Calculated properties

Q: What does PBE+D3(BJ) give for 1T-vanadium disulfide (P-3m1) (on the lattice of VSe2) (remark: doubtful)?
A: The net magnetic moment μ is 0.25 μ_B/atom.

Q: What does LAK give for HfTi2MoSi4 (Pmm2) (remark: doubtful: it includes the strain energy of another functional's geometry)?
A: The E_form is -0.31 eV/atom.

Task: estimate the PBEsol result for HfSnW2N4O4 (Cm).
Answer: volume per atom 13.7 A^3/atom

Q: What does PBEsol give for ScInGaAlO6 (R3) (+1.5% biaxial strain in the (0001) plane)?
A: The lattice parameter a is 5.246 Å, the length of lattice vector c is 13.58 Å, the mass density is 5.426 g cm⁻³, the average nearest-neighbor distance is 1.979 Å, the shortest In nearest-neighbour distance is 2.097 Å and the maximum distance from In to its first-shell neighbors is 2.308 Å.

Task: estimate the PBE result for Ca2BiTaO6 (P4/mmm).
Answer: E_form -2.13 eV/atom

Task: estimate the HSE06@PBE result for a free-standing 2D crystal of ordered In0.75Ga0.25Se.
Answer: theoretical bandgap 2.05 eV

Q: What does PBEsol give for KMnSb (P4/nmm)?
A: The polycrystalline shear wave velocity is 1.944 km s⁻¹ and the θ_D^el is 212.3 K.

Q: What does PBE0@PBE give for Li2TeO3 (Cc) (+1% biaxial strain in the (100) plane, other dimensions held)?
A: The theoretical bandgap is 4.56 eV.

Task: estimate the PBEsol result for Mn6RuPtO2 (P4/mmm).
Answer: net magnetic moment μ 1.86 μ_B/atom

Q: What does PBEsol give for NbZr2O6 (P-3m1) (+1.2% biaxial strain in the (0001) plane)?
A: The volume per atom is 10.7 A^3/atom.

Task: estimate the SevenNet-l3i5 (machine-learned potential) result for In2BiF (P4/nmm).
Answer: volume per atom 27.6 A^3/atom

Task: estimate the PBEsol result for La2O3 (lanthanum oxide) (P-4m2) (on the lattice of Gd2O3).
Answer: elastic stiffness coefficient c11 245.8 GPa, elastic stiffness coefficient c12 130.3 GPa, elastic stiffness coefficient c13 118.2 GPa, elastic stiffness coefficient c33 224.5 GPa and elastic stiffness coefficient c44 -8.66 GPa

Q: What does GFN1-xTB (tight binding) give for Ti2NbVN4 (C2/m)?
A: The volume per atom is 8.2 A^3/atom.

Q: What does PBE+D3(BJ) give for AgIn2Sn2 (I4mm) (-1.5% biaxial strain in the (001) plane)?
A: The volume per atom is 24.5 A^3/atom.

Task: estimate the r2SCAN0 result for ScPO4 (scandium phosphate) (I-4) (on the lattice of AlPO4).
Answer: theoretical minimum vertical band gap 8.614 eV

Experimentally, BaGa2Si2O8 (C2/c) has a volume of 14.71 Å³/atom (diffraction).
Q: What does PBEsol give for BaGa2Si2O8 (P-3)?
A: The volume per atom is 15.2 A^3/atom.